## Ti2Pt2GeSi [R3m], uniaxially strained by -2.25% along [0001], zero transverse strain
DFT (r2SCAN) results
calculated E_g: 1.01 eV

## Zn2HgSe2Te [Cm]
SG4 results
calculated E_g: 0.00 eV

## intermetallic Mn5Fe [P-62m], shear strain of +3.38% between the [11-20] and [1-100] directions
HISS results
calculated E_g: 0.00 eV

## yttrium silver selenide YAgSe2 [P3m1]
hybrid DFT (HSE06) results
calculated E_g: 2.66 eV

## Mg3S2Se [Immm]
OFR2 results
calculated E_g: 2.60 eV

## intermetallic TiRuPdPt [Pmmm]
hybrid DFT (HSE06) results
calculated E_g: 0.00 eV

## Pb3SeTe2 [Immm], (001) in-plane biaxial strain of +1%
LC-ωPBE results
calculated E_g: 4.33 eV

## ordered Cd0.6Hg0.4S [R3m], -3% [0001] uniaxial strain
DFT (PBEsol) results
calculated E_g: 0.18 eV

## lead telluride PbTe [P63/mmc]
hybrid DFT (HSE06) results
calculated E_g: 0.41 eV
measured: PbTe (phase not stated): band gap = 0.31 eV (298 K, direct, at L point)

## SbInSe3 [R3c]
hybrid DFT (HSE06) results
calculated E_g: 1.49 eV
measured: SbInSe3 (Pnma): band gap = 0.92 eV (optical measurement)

## half-Heusler ZrRhBi, fixed ZrRhSb cell
hybrid DFT (HSE06) results
calculated E_g: 1.44 eV

## lead cadmium telluride Pb3CdTe4 [Pmmm], (001) in-plane biaxial strain of +2%
DFT (PBEsol) results
calculated E_g: 0.00 eV

## Rb2K3AgO2Te [Pmm2], (100) plane strained biaxially by +3%, remaining dimensions unchanged
hybrid DFT (HSE06) results
calculated E_g: 2.46 eV

## Hf2Nb2NiPd [P4mm]
WC results
calculated E_g: 0.00 eV

## MgCd2Zn3S6 [Cm]
DFT (PBEsol) results
calculated E_g: 1.63 eV

## palladium platinum germanide Pd3PtGe4 [Pm]
DFT-LDA results
calculated E_g: 0.00 eV

## sodium telluride Na2Te5 [C2/m]
hybrid DFT (HSE06) results
calculated E_g: 0.45 eV

## Cd4HgSeTe4 [R3m]
r²SCANh results
calculated E_g: 0.87 eV

## Pb6SSe3Te2 [Pmm2]
DFT (r2SCAN) results
calculated E_g: 0.60 eV

## ordered HfS1.5Se0.5 [P-3m1]
HSE06+D3(BJ) results
calculated E_g: 1.22 eV

## KFeI4 [P-4]
hybrid DFT (HSE06) results
calculated E_g: 2.35 eV

## beta1-Cu3Al [Fm-3m], +0.75% [111] uniaxial strain
DFT (r2SCAN) results
calculated E_g: 0.00 eV

## orthorhombic CdP2
DSH results
calculated E_g: 2.18 eV
measured: CdP2 (P43212): band gap = 2.02 eV (single crystal, 293 K)

## sodium thallium indium chloride Na2TlInCl4 [P2/m]
revM06 results
calculated E_g: 4.66 eV